Simulation summary

- Zr5GaCd2 [I4/mcm]: PET-OMat-S (machine-learned potential) (remark: without LO-TO splitting) highest-frequency Γ mode without LO–TO splitting 212 cm^-1
- TiVPb$_{2}$S$_{8}$ [P$\bar{3}$m1, #164]: rVV10 (remark: without LO-TO splitting) highest-frequency Γ mode without LO–TO splitting 300 cm^-1
- TaZnIn$_{2}$ [P4/mmm, #123]: MACE-MPA-0 (machine-learned potential) (remark: without LO-TO splitting) highest-frequency Γ mode without LO–TO splitting 181 cm^-1
- MgGeO$_{3}$ [Pbca, #61]: rigid-ion Morse (force field) (remark: without LO-TO splitting) highest-frequency Γ mode without LO–TO splitting 1030 cm^-1; vs experimental value: highest zone-centre phonon = 903 cm⁻¹ (powder, micro-Raman spectroscopy)
- ZrMnPd6 [P4/mmm]: PET-OMat-S (machine-learned potential) (remark: without LO-TO splitting) highest-frequency Γ mode without LO–TO splitting 193 cm^-1
- V$_{2}$MoGe$_{6}$ [C222, #21]: HSE06 hybrid DFT (remark: without LO-TO splitting) highest-frequency Γ mode without LO–TO splitting 294 cm^-1
- CrMn$_{2}$Ir [Fm$\bar{3}$m, #225]: GGA-PBEsol (remark: doubtful; without LO-TO splitting) highest-frequency Γ mode without LO–TO splitting 227 cm^-1
- AlLu$_{2}$TaO$_{7}$ [Cmcm, #63]: MACE-MPA-0 (machine-learned potential) (remark: without LO-TO splitting) highest-frequency Γ mode without LO–TO splitting 942 cm^-1